{"formula": "rhombohedral NaCa2IO6", "sg": "R-3, rhombohedral", "xc": "DFT (r2SCAN)", "volume [Å³ per atom]": 12.8}
{"formula": "cubic NaTiNi2", "sg": "Fm-3m, cubic", "xc": "DFT (r2SCAN)", "volume [Å³ per atom]": 13.8}
{"formula": "tetragonal NbZn2Ga", "sg": "P4/mmm, tetragonal", "xc": "DFT (r2SCAN)", "volume [Å³ per atom]": 15.0}
{"formula": "rhombohedral Hg3Ge", "sg": "R-3m, rhombohedral", "xc": "r2SCAN+rVV10", "volume [Å³ per atom]": 23.6}
{"formula": "orthorhombic KAlS2", "sg": "Pna2_1, orthorhombic", "xc": "DFT (r2SCAN)", "volume [Å³ per atom]": 25.4}
{"formula": "BaPtBi", "sg": "P63/mmc", "xc": "DFT (r2SCAN)", "volume [Å³ per atom]": 31.4}
{"formula": "Ti2ReIn", "sg": "Fm-3m", "xc": "DFT (r2SCAN)", "volume [Å³ per atom]": 16.6}
{"formula": "orthorhombic ZrRh", "sg": "Cmcm, orthorhombic", "xc": "DFT (r2SCAN)", "volume [Å³ per atom]": 18.0, "experimental value": "ZrRh (Pm-3m): volume = 17.89 Å³/atom (diffraction)"}
{"formula": "trigonal LiRhSeS", "sg": "P3m1, trigonal", "xc": "r2SCANh", "volume [Å³ per atom]": 16.8}
{"formula": "hexagonal ThCl3", "sg": "P6_3/m, hexagonal", "case": "no spin", "xc": "DFT (r2SCAN)", "volume [Å³ per atom]": 26.9}
{"formula": "cubic Ba2HgMoO6", "sg": "Fm-3m, cubic", "xc": "hybrid DFT (HSE06)", "volume [Å³ per atom]": 14.9}
{"formula": "trigonal RaAcAu3Pb", "sg": "P3m1, trigonal", "xc": "DFT (r2SCAN)", "volume [Å³ per atom]": 30.3}
{"formula": "Pd2BeAl", "sg": "Fm-3m", "xc": "DFT (PBEsol)", "volume [Å³ per atom]": 12.7}
{"formula": "rhombohedral KLaBi2O6", "sg": "R3, rhombohedral", "xc": "DFT (r2SCAN)", "volume [Å³ per atom]": 16.1}
{"formula": "hexagonal NeHfCl3", "sg": "P6_3/mmc, hexagonal", "xc": "r2SCAN+rVV10", "volume [Å³ per atom]": 25.7}
{"formula": "tetragonal CsTi2As2H", "sg": "P4/mmm, tetragonal", "xc": "r2SCAN+rVV10", "volume [Å³ per atom]": 21.8}
{"formula": "CaNiGe2", "sg": "Cmcm", "xc": "DFT (r2SCAN)", "volume [Å³ per atom]": 18.2}
{"formula": "rhombohedral HgSnF6", "sg": "R-3, rhombohedral", "xc": "DFT (r2SCAN)", "volume [Å³ per atom]": 15.2}
{"formula": "cubic NaPtTl", "sg": "F-43m, cubic", "xc": "DFT (r2SCAN)", "volume [Å³ per atom]": 23.6}
{"formula": "L12 PtCu3", "xc": "r2SCAN+rVV10", "volume [Å³ per atom]": 12.3}
{"formula": "monoclinic AlIBr4", "sg": "C2, monoclinic", "xc": "rev-vdW-DF2", "volume [Å³ per atom]": 35.5}
{"formula": "hexagonal BaTaNbO6", "sg": "P-6, hexagonal", "xc": "DFT (PBEsol)", "volume [Å³ per atom]": 15.4}
{"formula": "hexagonal AuSiP", "sg": "P6_3mc, hexagonal", "xc": "optB86b-vdW", "volume [Å³ per atom]": 20.3}
{"formula": "tetragonal HfGeO4", "sg": "I4_1/amd, tetragonal", "xc": "hybrid DFT (HSE06)", "volume [Å³ per atom]": 11.6, "experimental value": "HfGeO4 (I41/a): volume = 10.34 Å³/atom (diffraction)"}